## rock-salt TlBr in Fm-3m, (001) surface, 16.9 Å film
optB88-vdW results
calculated band gap: 2.4 eV
measured: bulk TlBr (CsCl type, Pm-3m): band gap = 2.68 eV (indirect)

## hexagonal tungsten silicide, (0001) facet, 8.9 Å thin film
HSE06 hybrid DFT results
calculated band gap: 0.0 eV
measured: WSi2 (hexagonal, P6222): band gap = 0.4 eV (film, from temperature dependence of resistivity, resistivity versus temperature)

## cubic magnesia in Fm3̄m
DFT-LDA results
calculated band gap: 4.4 eV
measured: band gap = 7.8 eV

## monoclinic ordered Ga₀.₇₅Al₀.₂₅N in Cm, (010) facet, 4.7 Å thin film
HSE06@PBE results
calculated band gap: 2.8 eV
measured: Ga0.75Al0.25N (alloy): optical gap = 4.2 eV (film, nanostructure, 10 K, approximate absorption edge, waveguide layer in GaN quantum dot heterostructure, photoluminescence excitation)

## wurtzite gallium(III) arsenide in P6₃mc, (101̄0) facet, 10.4 Å thin film
DFT (PBEsol) results
calculated band gap: 1.0 eV
measured: GaAs (phase not stated): band gap = 1.42 eV (approximate, undoped)

## SrVN2 in P21/c, (010) surface, 11.0 Å film
DFT (PBE) results
calculated band gap: 0.0 eV

## ferrous selenide, sheet
DFT-LDA results
calculated band gap: 0.0 eV

## Ag3AuAs4O12 in C2
PBE+D3 results
calculated band gap: 1.1 eV

## elemental silicon-III, (001) facet, d_slab = 10.0 Å, hydrogen termination
PBE+rVV10L results
calculated band gap: 0.4 eV
measured: bulk Si (BC8, Ia-3): band gap = 0.03 eV (direct)

## orthorhombic germanium(IV) selenide in Fdd2
DFT (PBE) results
calculated band gap: 1.4 eV
measured: GeSe2 (amorphous): optical gap = 2.2 eV (optical absorption)

## rhombohedral ordered In₀.₇₅Ga₀.₂₅N in R3m, (112̄0) facet, 6.9 Å thin film
HSE06 hybrid DFT results
calculated band gap: 1.6 eV

## orthorhombic AlIn₂P₂As in Imm2, (010) facet, 12.4 Å thin film
HSE06 hybrid DFT results
calculated band gap: 1.9 eV